DFT results

Q: What does DFT (PBEsol) give for rhombohedral RbYIn2Br6 in #146?
A: The volume per atom is 38.1 Å3/atom.

Q: What does PET-OMat-S (machine-learned potential) give for tetragonal NiPt2 in #139?
A: The volume per atom is 14.1 Å3/atom.

Task: estimate the DFT (PBEsol) result for tetragonal B2NP in #115 ((110) biaxial strain, ε = +2.4%).
Answer: volume per atom 8.8 Å3/atom

Q: What does DFT (r2SCAN) give for monoclinic Fe2CoB2 in #10?
A: The volume per atom is 8.9 Å3/atom.

Q: What does hybrid DFT (HSE06) give for NbRu2Al in Fm-3m (+0.8% uniaxial strain along [001])?
A: The volume per atom is 14.4 Å3/atom.
As measured, unstrained NbRu2Al (Fm-3m) has a volume of 14.43 Å³/atom (diffraction).

Task: estimate the r2SCAN0 result for rhombohedral SrAlGaB2O7 in #146 ((0001) biaxial strain, ε = +3%).
Answer: volume per atom 14.6 Å3/atom

Task: estimate the AM05 result for trigonal InGaAs2 in #156.
Answer: volume per atom 25.6 Å3/atom

Q: What does PET-OMat-S (machine-learned potential) give for cubic Mg2C in #225 ((110) biaxial strain, ε = +0.75%)?
A: The volume per atom is 13.7 Å3/atom.

Task: estimate the PET-OMat-S (machine-learned potential) result for MgCd3Zn3Se7 in R3m.
Answer: volume per atom 26.7 Å3/atom

Task: estimate the DFT (r2SCAN) result for orthorhombic Hf2Ti3VIn2C2 in #69.
Answer: volume per atom 15.9 Å3/atom

Q: What does PET-OMAD-S (machine-learned potential) give for trigonal Pb2CdS2Se in #164?
A: The volume per atom is 24.4 Å3/atom.

Q: What does hybrid DFT (HSE06) give for tetragonal Sc2RhNi in #123?
A: The volume per atom is 16.1 Å3/atom.